DFT results

Formula & Space group & Method & Result & measured \\
\hline
Ni$_3$Sr & R$\bar{3}$m, No. 166 & DFT (r2SCAN) & heat of formation 0.00 eV per atom & - \\
Co$_3$O$_5$B & P2/m, No. 10 & DFT (r2SCAN) & maximum local moment m$_{max}$ 2.51 Bohr magnetons; μ$_{0M}$ 0.43 T; energy by which FM order is favored over the best competing order -21 meV per magnetic atom & Co3O5B (Pbam): ordered moment = 3.8 μB (for Co, the largest of four cobalt sites, at a low temperature, by neutron diffraction) \\
K$_2$ZnTe$_2$ & I4/mmm & DFT (r2SCAN) & heat of formation -0.91 eV per atom & - \\
MgRbP & P4/nmm, No. 129 & hybrid DFT (HSE06) & calculated direct gap E$_g$^dir 2.47 eV & - \\